| Formula | Space group | Case | Method | Remark | Result | lab value |
|---|---|---|---|---|---|---|
| wurtzite BeSe | P63mc | - | PBEsol | - | enthalpy of formation -0.8 eV atom⁻¹ | - |
| InAlAsSb | R3m | -1.5% uniaxial strain along [0001], other dimensions held | PBE | - | average nearest-neighbor distance 2.571 Å; d_min(Sb–first shell) 2.682 Å; longest Sb–neighbour distance in the first coordination sphere 2.839 Å | - |
| BiSbSeTe2 | Cm | +1.5% biaxial strain in the (001) plane | PBE+D3(BJ) | - | E_strain 2.241 meV/atom; mean in-plane normal stress in the tension-positive convention 0.776 GPa | - |
| Li2PbSn | P4/mmm, no. 123 | -1.5% uniaxial strain along [110] | PBEsol | - | computed energy gap 0.0 eV | - |
| ordered In0.125Ga0.625Al0.25N | I-4m2, no. 119 | +1% biaxial strain in the (001) plane | PBEsol | - | harmonic mean of the directional hole effective masses 0.412 mₑ; E_strain 1.644 meV/atom; mean in-plane normal stress in the tension-positive convention 2.323 GPa | - |
| beta-Co | - | - | LDA (VWN) | - | density of states N(E) averaged over approximately EF ± 0.2 eV 1.163 states/eV per atom; average Fermi velocity 3.682 10⁵ m/s; electron spin polarization in an energy window around EF -71.29 %; largest on-site spin moment 1.638 Bohr magnetons | Co (cubic close-packed (fcc), nanocrystalline, Fm-3m): ordered moment = 1.8 μB (film, 21.6 nm, for Co, 300 K, SQUID magnetometry) |
| In5IrLa | P4/mmm, no. 123 | +0.8% biaxial strain in the (001) plane | PBE | - | density of states N(E) averaged over approximately EF ± 0.2 eV 0.331 states/eV per atom; E_strain 1.228 meV/atom; mean in-plane normal stress in the tension-positive convention 0.982 GPa | - |
| ordered Sc0.5Al0.5N | P4/mmm, no. 123 | - | PBEsol | - | volume per atom 10 A^3/atom | - |
| ordered ZnS0.5Se0.5 | P3m1, no. 156 | - | Stillinger-Weber (force field) | - | elastic stiffness constant C44 35.41 GPa; Poisson's ratio νH in the Hill approximation 0.320; isotropic aggregate VP 5.255 km/s; shear sound speed (polycrystalline) 2.706 km/s; ΘD (elastic) 324.9 K | - |
| ordered SnS0.25Se1.5Te0.25 | Pm, no. 6 | on the lattice of Mo4SSe6Te | PBE+D3(BJ) | - | density of states N(E) averaged over approximately EF ± 0.4 eV 0.450 states/eV per atom | - |
| Ga6InSb7 | R3m, no. 160 | - | PET-MAD-S 1.6 (machine-learned potential) | - | modulus of rigidity (Hill average) 26.70 GPa; Hill-averaged Young's modulus 67.29 GPa; elastic stiffness constant C11 86.53 GPa; elastic stiffness constant C12 28.43 GPa; elastic stiffness constant C13 23.69 GPa; elastic stiffness constant C33 95.71 GPa | - |
| Pd3P2S8 | P-3m1 | -1% biaxial strain in the (0001) plane | rev-vdW-DF2 | - | harmonic mean of the directional hole effective masses 1.137 mₑ | - |
| HgTe3Zn2 | Imm2, no. 44 | - | Stillinger-Weber (force field) | - | modulus of rigidity (Hill average) 17.78 GPa; Hill-averaged Young's modulus 47.49 GPa; Poisson's ratio νH in the Hill approximation 0.336; isotropic aggregate VP 3.308 km/s; shear sound speed (polycrystalline) 1.644 km/s; ΘD (elastic) 176.7 K | - |
| MoAsBr | R3m | - | PBE+D3(BJ) | doubtful | static dielectric constant 23 | - |
| PdPtGeSi | Pm | +1.5% biaxial strain in the (001) plane, other dimensions held | PBE | - | density of states N(E) averaged over approximately EF ± 0.2 eV 0.268 states/eV per atom; E_strain 6.799 meV/atom; mean in-plane normal stress in the tension-positive convention 4.323 GPa | - |
| Co4FeMnNi2 | P3m1, no. 156 | +2% biaxial strain in the (0001) plane | PET-OMat-S (machine-learned potential) | - | E_strain 10.22 meV/atom; mean in-plane normal stress in the tension-positive convention 7.065 GPa | - |
| AgAl6Cu2 | P2/m, no. 10 | - | PET-OMAD-S (machine-learned potential) | - | enthalpy of formation 0.0 eV atom⁻¹ | - |
| Cu2NiO3 | P4_2/mmc, no. 131 | - | LDA | - | density of states N(E) averaged over approximately EF ± 0.4 eV 0.601 states/eV per atom; elastic stiffness constant C11 255.3 GPa; elastic stiffness constant C12 101.3 GPa; elastic stiffness constant C13 177.7 GPa; elastic stiffness constant C33 442.1 GPa; elastic stiffness constant C44 -8.17 GPa | - |
| O2Si | C2/c, no. 15 | +3% uniaxial strain along [001], other dimensions held | PBE | - | computed minimum direct band gap 5.458 eV | unstrained O2Si (P42/mnm): optical gap = 8.75 eV (single crystal, 290 K, optical absorption threshold) |
| Cu2ClBr | P3m1 | - | SevenNet-l3i5 (machine-learned potential) | - | B0 47 GPa | - |
| ordered AlP0.25Sb0.5As0.25 | Pm, no. 6 | - | PBEsol+D3(BJ) | - | volume per atom 25 A^3/atom | - |
| O12SnV4 | C2, no. 5 | - | PBE+U | - | length of lattice vector a 10.41 Å; b lattice parameter 9.151 Å; cell length c 6.006 Å; interaxial angle β in the conventional cell 110.0 ° | - |
| D023 Al3Zr | - | +1.5% biaxial strain in the (001) plane | EAM (force field) | - | E_strain 0.381 meV/atom; mean in-plane normal stress in the tension-positive convention 0.153 GPa | - |
| rock-salt INa | - | - | GLLB-SC | - | harmonic mean of the directional hole effective masses 0.893 mₑ | - |